| crystal | space group | case | theory | remark | formation energy per atom [eV/atom] | experimental value |
|---|---|---|---|---|---|---|
| Hf2PtNiSn2 | R3m | - | GGA-PBEsol | - | -0.84 | - |
| NbSi₃C₄ | R3m, rhombohedral | - | r²SCAN | - | -0.14 | - |
| HfScW2VMo | Cm | - | GGA-PBEsol | - | -0.04 | - |
| LaPt₅ | P6/mmm, hexagonal | - | optB88-vdW | - | -0.79 | - |
| Hf3CN2 | I4/mmm | - | GGA-PBE | - | -1.56 | - |
| HfMoCN | P3m1, trigonal | - | GGA-PBE | - | -0.62 | - |
| W₂MoS₃Se₃ | Cm, monoclinic | two-dimensional structure, layer count 1 | PET-OMat-S+D3(BJ) (machine-learned potential) | - | -0.69 | - |
| SnGeSeTe | R3m, rhombohedral | - | LDA | - | -0.28 | - |
| NaTaO₃ | R3c, rhombohedral | - | SevenNet-l3i5+D3(BJ) (machine-learned potential) | doubtful | -2.70 | NaTaO3 (orthorhombic perovskite, Pnma): formation enthalpy -1378 kJ/mol, or -2.856 eV/atom (powder, 298 K, oxide melt solution calorimetry with thermochemical cycle) |
| Ta₂NbVO₁₀ | Pm, monoclinic | - | revPBE | - | -2.49 | - |
| Ca₂SnGe | Amm2, orthorhombic | - | GGA-PBE | - | -0.63 | - |
| cubic GeTe | - | - | r²SCAN | doubtful: it includes the strain energy of another functional's geometry | 0.00 | GeTe (R3m): formation enthalpy -32.64 kJ/mol (298 K) |
| VW3Ge2Si6 | C2/m | - | GGA-PBEsol | - | -0.36 | - |
| Ge₇C | P3m1, trigonal | - | GGA-PBEsol | - | 0.35 | - |
| SnCuO₂ | P4mm, tetragonal | two-dimensional structure, layer count 1 | r2SCAN+D3(BJ) | - | -0.83 | - |
| Ti₂Co₂NiSi₄ | P3m1, trigonal | - | SevenNet-l3i5 (machine-learned potential) | - | -0.45 | - |